Formula, Symmetry, System, Theory, Remark, Result, observed
AgAlLi2, "F-43m, no. 216", -, PET-MAD-S 1.6 (machine-learned potential), -, min. optical phonon freq. at Γ (imag. as negative) 176.8 1/cm, -
GaAl3O6, Cm, -2% biaxial strain in the (100) plane, PET-MAD-S 1.6 (machine-learned potential), -, average volume per atom 9.5 Å^3/atom, -
germanium monosulfide, -, "2D sheet, in-plane εxx = εyy = +1%", PBEsol, -, ionization potential 4.75 eV, -
ScGaIn2O6, R3, +5.4% shear strain between [11-20] and [0001], PBE, -, electron band mass 0.28 m_e, -
Cu2InLa, "Fm-3m, no. 225", under uniaxial strain of -3% in the [111] direction, WC, -, DOS within ~0.2 eV of EF 0.375 states/eV per atom; average Fermi velocity 5.208 10⁵ m/s; E(ε) − E(0) 6.599 meV atom⁻¹; uniaxial tensile stress (negative in compression) -3.796 GPa, -
magnesium hafnate, "P4mm, no. 99", -, PBEsol, -, min. optical phonon freq. at Γ (imag. as negative) 67.08 1/cm, -
CsFeSe2, "Immm, no. 71", ferromagnetic (100) sheets with alternating magnetization, PBE, -, crystal density 4.299 g/cm^3; mean nearest-neighbour distance 2.673 Å, -
rutile TiO2, P42/mnm, -, PBE, -, crystal density 4.139 g/cm^3; mean nearest-neighbour distance 1.960 Å; cell parameter a 4.647 Å; cell parameter along the c axis 2.968 Å; shortest Ti nearest-neighbor distance 1.960 Å, "density 4.23 g/cm³ (rutile), a = 4.589, c = 2.958 Å (diffraction)"
Ga3AlAs4, Cm, "+1% biaxial strain in the (001) plane, other dimensions held", HSE06@PBE, -, theoretical Eg^dir 1.319 eV, "Ga0.75Al0.25As (alloy, F-43m): band gap 1.81 eV (film, 300 K, direct, reflectivity)"
Cd3Se2Te, "P3m1, no. 156", -, r2SCAN, -, theoretical band-gap energy 0.61 eV, -
LiNbO3-type MnO3Ti, -, -, LDA, not the ground state, theoretical band-gap energy 0.33 eV, -
AsBInSb, "R3m, no. 160", under 1 GPa pressure, PBEsol, -, average volume per atom 20.4 Å^3/atom, -